1. Ca2AgCuP2 (P-6m2, #187): hybrid DFT (HSE06) (remark: without LO-TO splitting) highest-frequency Γ mode without LO–TO splitting 307 cm^-1
2. YCuTl5 (P4/mmm): DFT (r2SCAN) crystallographic density D_x 11.04 g/cc, nearest-neighbor distance averaged over all atoms 2.986 Å, lattice parameter a 4.783 Å, cell parameter along the c axis 7.723 Å, average distance from the Tl site to its first coordination shell 3.262 Å
3. Cd3ZnO4 (Pm, #6), +5.4% [001]/[010] shear strain: hybrid DFT (HSE06) calculated VBM–CBM gap 1.06 eV; vs measured: unstrained Cd3ZnO4 (alloy, Fm-3m): optical gap 2.8 eV
4. Ga3P2As (Pmn21, #31), same cell size and shape as Al3P2As: hybrid DFT (HSE06) calculated smallest direct gap 2.085 eV
5. ZrCuAl (Imma): DFT-PBEsol density of states N(E) averaged over approximately E_F ± 0.4 eV 0.871 states/eV per atom, spin polarisation of the electronic states near the Fermi level -1.29 %, largest on-site spin moment 0.388 Bohr magnetons
6. HfTaCN (Pmma, #51): DFT-PBEsol atomic volume 11.2 Å³ per atom
7. Y2LuAlS6 (R3): DFT-PBEsol electron effective mass m* 1.07 m0
8. SrPbAlTaO6 (F-43m, #216): DFT-PBEsol static dielectric constant κ 68.9